Calculated properties

PBEsol gives tetragonal NbSbTe in P4/nmm, No. 129 a mean atomic volume of 23.0 Å³/atom.
revTPSS predicts that cubic BHf$_4$O$_3$ in Pm$\bar{3}$m, No. 221 has a DOS within ~0.2 eV of E$_F$ of 0.431 states/eV per atom.
HSE06@PBE gives tetragonal AlInP$_2$ in P$\bar{4}$m2, No. 115 ([001] axis strained uniaxially by +3%) a calculated band gap E$_g$ of 2.14 eV. Experimentally, In0.5Al0.5P (zincblende random alloy, F-43m) has a smallest direct gap of 2.6 eV (film, low-temperature optical absorption).
revPBE0 gives monoclinic FeSbTe in P2$_1$/c, No. 14 a calculated band gap E$_g$ of 1.41 eV.
SCAN+rVV10 predicts that InSnAs in I4mm has a formation enthalpy of 0.13 eV/atom.
r2SCAN gives Zr3Ti3Pb2 in P-6m2 a DOS within ~0.2 eV of E$_F$ of 0.989 states/eV per atom.
r2SCAN predicts that monoclinic CrN$_2$Ta$_2$W in P2$_1$/m, No. 11 has a mean atomic volume of 11.8 Å³/atom.
PBEsol predicts that SrSnOSe2 in P212121 has a calculated band gap E$_g$ of 1.35 eV.
SevenNet-0 (machine-learned potential) predicts that triclinic PdPt$_3$Si$_4$ in P$\bar{1}$, No. 2 ([100] axis strained uniaxially by -1.5%) has a ΔE vs. the undeformed cell of 0.933 meV per atom and a uniaxial stress σ (positive in tension) of -1.314 GPa.
HSE06+BSE predicts that tetragonal F$_8$InNa$_5$ in I$\bar{4}$, No. 82 has an exciton binding energy (lowest direct state) of 2.051 eV, an E$_{opt}$ (first bright exciton) of 4.794 eV, an absorption edge at α = 10 μm⁻¹ of 5.147 eV, a spectral reflectance at 589 nm of 4.089 % and a RI at 589 nm of 1.507.
PET-OMAD-S (machine-learned potential) gives Nb8Tl in I4/mmm a B$_0$ of 145 GPa.
MACE-MPA-0 (machine-learned potential) predicts that orthorhombic MoTa$_4$Zr in Amm2, No. 38 (remark: without LO-TO splitting) has a top zone-centre optical mode of 167 cm^-1.
HSE06 predicts that trigonal Nb$_2$O$_9$Pb$_3$Sn in P$\bar{3}$m1, No. 164 has a calculated band gap E$_g$ of 0.00 eV.
SCAN gives tetragonal Al$_2$STe in P4/mmm, No. 123 a DOS within ~0.2 eV of E$_F$ of 0.327 states/eV per atom and an average electron speed at the Fermi level of 8.691 10⁵ m/s.
r2SCAN gives CdTiN2 in I-42d (on the lattice of ZnTiN2) a direction-averaged hole mass m$_h$ (harmonic mean) of 0.752 mₑ.
r2SCAN predicts that BaSrHf2O6 in R3m (remark: doubtful) has a calculated E$_g$ (direct) of 4.253 eV.
r2SCAN gives rhombohedral F$_6$MoV in R$\bar{3}$, No. 148 a maximum spin magnetic moment on a single atom of 2.464 Bohr magnetons.
HSE06 predicts that orthorhombic CaNi$_2$O$_3$ in Immm, No. 71 has a magnetization M of 0.67 Bohr magnetons per atom.
HSE06 gives Ba3Ti2O3S4 in P63 a mean atomic volume of 23.0 Å³/atom.
OFR2 predicts that monoclinic IrRhSi$_2$ in P2$_1$/m, No. 11 ((010) biaxial strain, ε = -0.5%) has a mean atomic volume of 13.8 Å³/atom.
r2SCAN predicts that CaPdGaGe in R3m has a DOS within ~0.2 eV of E$_F$ of 0.412 states/eV per atom and an average electron speed at the Fermi level of 6.383 10⁵ m/s.
HSE06 gives monoclinic Au$_2$K$_2$Te$_4$Zr in C2, No. 5 (remark: doubtful: it includes the strain energy of another functional's geometry) an energy per atom referenced to the C222-ordered phase with 100% unlike pairs of 123.4 meV per atom.
AM05 predicts that trigonal Nb$_3$Si$_2$Sn$_2$Ti in P$\bar{3}$m1, No. 164 (ordered, space group P$\bar{3}$m1, 5% unlike pairs) (remark: doubtful: it includes the strain energy of another functional's geometry) has a formation enthalpy of -0.30 eV/atom.
PBEsol gives ZnWSe4 in P2/c a formation enthalpy of -0.19 eV/atom.
r2SCAN gives monoclinic Cu$_2$Hf$_5$Pt$_2$Zr$_3$ in Cm, No. 8 (at 1.5 gigapascals) a d$_{max}$ from Cu to its first coordination shell of 3.249 angstrom and a (V − V$_0$)/V$_0$ of -1.057 %.
WC predicts that tetragonal MnNb$_2$Zr in P4/mmm, No. 123 has a DOS within ~0.2 eV of E$_F$ of 0.980 states/eV per atom and an average electron speed at the Fermi level of 3.439 10⁵ m/s.
PBEsol predicts that monoclinic CoNi$_5$ in C2/m, No. 12 ((001) biaxial strain, ε = +1%) has a d$_{max}$ from Ni to its first coordination shell of 2.480 angstrom and a perpendicular strain ε$_⊥$ along the (001) normal of -0.578 %.
HSE06 predicts that Pb4SSe2Te in Imma (Imma order with 62% unlike pairs) has a formation enthalpy of -0.52 eV/atom.
r²SCAN+rVV10 gives hexagonal Br$_2$Ge in P6$_3$mc, No. 186 a CBM effective mass of 0.37 mₑ.
PBEsol+DMFT gives tetragonal Ca$_3$HfMoO$_7$ in I4mm, No. 107 a max. long-lived d moment (PM state) of 1.000 Bohr magnetons, a largest instantaneous d-shell magnetic moment of 1.893 Bohr magnetons and a quasiparticle mass enhancement of 2.127.
LDA predicts that trigonal C$_4$Mo$_2$TaW in P3m1, No. 156 ((0001) biaxial strain, ε = +2%) has a mean atomic volume of 10.6 Å³/atom.
rev-vdW-DF2 gives orthorhombic Ge$_2$MoSi$_4$W$_2$ in Fmm2, No. 42 a formation enthalpy of -0.17 eV/atom.